r2SCAN run on CsCl-type PdMg (Pm-3m) finished: DOS within ~0.2 eV of E_F = 0.409 states/eV per atom
r2SCAN run on B1 Sb1, 2D sheet (remark: without LO-TO splitting) finished: top zone-centre optical mode = 725 cm^-1
PET-OMat-S (machine-learned potential) run on RuCo2 (Fm-3m) finished: E_f = 0.8 eV/atom
RPBE run on Ni2 Pd1 Pt1 Si4 (Pm), under uniaxial strain of +1.5% in the [010] direction finished: computed band-gap energy = 0.0 eV
RPBE run on rock-salt ErSb (Fm-3m), -1% (111) biaxial strain finished: computed band-gap energy = 0.0 eV
PBE+D3(BJ) run on 1T-TiSe2 finished: lowest zone-center optical phonon frequency (negative if imaginary) = 140.6 cm^-1
HSE06 run on MoZrCrN3 (P3m1) (remark: not the ground state) finished: highest spin moment of any atom = 2.438 μ_B
LDA run on antiperovskite MgCCo3, ferromagnetic finished: net magnetic moment μ = 0.2 Bohr magnetons per atom
r2SCAN run on Pt2Pd2GeSi3 (Pm), -3% uniaxial strain along [001] finished: distance from Pt to its farthest first-shell neighbor = 3.054 Å, mean transverse normal strain = 1.116 %
PET-OMAD-S (machine-learned potential) run on In3GaN3As (P3m1) finished: lowest zone-center optical phonon frequency (negative if imaginary) = 42.58 cm^-1
PBE run on Heusler MnRh2Sn (Fm-3m) finished: DOS within ~0.2 eV of E_F = 0.478 states/eV per atom, mean Fermi speed = 4.266 10⁵ m/s, spin polarisation of the electronic states near the Fermi level = 14.03 %, highest spin moment of any atom = 3.804 μ_B
PBEsol run on Cu3Au-type Ni3Mn finished: cell parameter a = 3.505 Å, volumetric mass density = 8.911 g/cm3, mean nearest-neighbour (NN) spacing = 2.478 Å; vs experiment: a = 3.58 Å (cP4)
PBEsol run on Au1 Si4 (Ccce) finished: DOS within ~0.4 eV of E_F = 0.368 states/eV per atom
LDA run on Co2 Ir1 Ru1 (C2/m) (remark: doubtful: it includes the strain energy of another functional's geometry) finished: E_f = 0.2 eV/atom
PBEsol run on tetragonal rutile VO2 finished: net magnetic moment μ = 0.3 Bohr magnetons per atom
PBEsol run on Li3 N1 (P6/mmm), +3% biaxial (10-10) strain at constant perpendicular cell length (remark: doubtful) finished: low-frequency dielectric constant = 11; vs experiment: unstrained Li3 N1 (P6/mmm): static permittivity 6 (along c, infrared reflectivity)